Calculations on half-Heusler TiNiSn [F-43m] with PBE+D3 yield a cell parameter a of 5.880 Å. Measurements on it find a = 5.931 Å (half-Heusler, synchrotron powder XRD).

With HSE, we obtain for β-NaFeO2-type lithium thioindate a cell parameter a of 6.951 Å, a cell length b of 8.105 Å and a lattice parameter c of 6.511 Å. In experiments on it, a = 6.874, b = 8.033, c = 6.462 Å (orthorhombic wurtzite-type (beta-NaFeO2 type), Pna21 setting, X-ray diffraction, on the paper's own axes).

With LAK, we obtain for L12 LuPt<sub>3</sub> [Pm-3m, cubic] a cell parameter a of 4.115 Å. When it is measured, a = 4.027 Å (X-ray powder diffraction).

With OFR2, we obtain for Heusler Ni2TiGa [Fm-3m] a cell parameter a of 5.816 Å. In experiments on it, a = 5.88 Å (diffraction).

With GGA-PBEsol, we obtain for Na2In2GeS6 [Cc] a cell parameter a of 12.040 Å, a cell length b of 7.928 Å, a lattice parameter c of 12.296 Å and a ∠(a, c) of 108.74 degrees. Experimentally, it has a = 12.165, b = 7.821, c = 12.236 Å (single crystal, 293 K, single-crystal X-ray diffraction, on the paper's own axes).

With BLYP, we obtain for europium hexaboride (EuB<sub>6</sub>) [Pm-3m, cubic] a cell parameter a of 4.186 Å. As measured, EuB6 (Pm-3m) has a = 4.185 Å (cubic).

Calculations on CsLiSO4 [Pnma] with r2SCAN+D3 yield a cell parameter a of 8.530 Å, a cell length b of 5.426 Å and a lattice parameter c of 9.537 Å. As measured, it has a = 8.82, b = 5.456, c = 9.456 Å (diffraction, on the paper's own axes).

Calculations on CsDyCdSe3 [Cmcm] with DFT-LDA yield a cell parameter a of 4.157 Å, a cell length b of 15.464 Å and a lattice parameter c of 10.804 Å. Experiment gives it a = 4.242, b = 15.827, c = 11.083 Å (153 K, diffraction, on the paper's own axes).

Calculations on alpha-alane (aluminum hydride) with GGA-PBEsol yield a cell parameter a of 4.342 Å and a lattice parameter c of 11.778 Å. In experiments on AlH3 (R-3c), a = 4.449, c = 11.804 Å (powder).

Calculations on 2H-tungsten diselenide with optB86b-vdW yield a cell parameter a of 3.300 Å and a lattice parameter c of 13.121 Å. When WSe2 (P63/mmc) is measured, a = 3.286 Å (2H).

Calculations on HoPt3 [Pm-3m] with r2SCANh yield a cell parameter a of 4.066 Å. In experiments on HoPt3 (Pm-3m), a = 4.064 Å (X-ray powder diffraction).

With BEEF-vdW, we obtain for chalcopyrite zinc germanium arsenide a cell parameter a of 5.793 Å and a lattice parameter c of 11.438 Å. Experimentally, it has a = 5.672, c = 11.153 Å (chalcopyrite, 298 K).